Simulation summary

[vdW-DF2] GeCr2SiTe6 (space group R3), sheet, 4 layers: calculated band gap = 0.33 eV
[PBEsol] zircon-type HfO₄Si, (110) slab, 4.7 Å thick film: calculated band gap = 3.98 eV [observed: bulk HfO4Si (amorphous): band gap = 6.0 eV]
[HSEsol] cuprite Cu₂O, (111) slab, 9.8 Å thick film: calculated band gap = 1.92 eV [observed: bulk Cu2O (cuprite, Pn-3m): band gap = 2.1 eV]
[HSE06@PBE] In2AlSb3 (space group I-4m2), (100) surface, 6.9 Å film: calculated band gap = 0.66 eV
[r2SCAN] CNVW (space group R3m, No. 160), (112̄0) slab, 6.1 Å thick film: calculated band gap = 0.00 eV
[HSE06] orthorhombic LaScO3 (space group Pnma): calculated band gap = 5.90 eV [observed: band gap = 6.0 eV (onset of optical conductivity)]
[PBEsol] PdPtS₂Se₂ (space group Pc, No. 7), freestanding sheet, 1L nanosheet: calculated band gap = 0.87 eV
[HSE06] KNNaPPb (space group Pmm2, No. 25): calculated band gap = 0.00 eV